PtTeBr2 in P21/m / rev-vdW-DF2 (remark: without LO-TO splitting) / top zone-centre optical mode: 210 cm-1
Rb2Ag2SeTe in P-6m2, -1% biaxial strain in the (10-10) plane / PET-MAD-S 1.6 (machine-learned potential) (remark: without LO-TO splitting) / top zone-centre optical mode: 160 cm-1
Ag5ScF8 in C2/m / PET-MAD-S 1.6 (machine-learned potential) / heat of formation: -2.02 eV/atom
MgGaAlSe2Te2 in P1 / PBEsol / directional harmonic mean hole mass ⟨1/mh*⟩⁻¹: 0.836 m0 / polycrystalline shear modulus in the Voigt-Reuss-Hill approximation: 16.64 GPa / E_Hill: 42.41 GPa / Voigt-Reuss-Hill Poisson ratio ν_VRH: 0.275 / speed of sound (longitudinal, polycrystalline): 3.455 km s⁻¹ / vt (polycrystal): 1.926 km s⁻¹
Cu2MgO4 in I41/amd / r²SCAN / lowest zone-center optical phonon frequency (negative if imaginary): 80.42 cm-1 / direction-averaged lattice contribution to the thermal conductivity at room temperature: 26.41 W/(m K) / basal-plane (⊥ c) lattice thermal conductivity at room temperature: 37.01 W/(m K) / c-axis lattice thermal conductivity at room temperature: 5.205 W/(m K) / average κL at room temperature (isotopically pure): 26.88 W/(m K)
Pb3ZnS3Te in R3m / PBEsol / directional harmonic mean hole mass ⟨1/mh*⟩⁻¹: 0.399 m0 / polycrystalline shear modulus in the Voigt-Reuss-Hill approximation: 13.68 GPa / E_Hill: 36.54 GPa / elastic stiffness coefficient c11: 75.65 GPa / elastic stiffness coefficient c12: 48.96 GPa
rock-salt GaP in Fm-3m / TM / mean atomic volume: 16.1 Å3/atom [experiment: GaP (F-43m): volume = 20.24 Å³/atom (diffraction)]
Ca3AlO in Pm-3m, -1% uniaxial strain along [110] / MACE-MPA-0 (machine-learned potential) / strain-induced change in total energy: 0.558 meV atom⁻¹ / axial stress under uniaxial loading (tensile positive): -0.777 GPa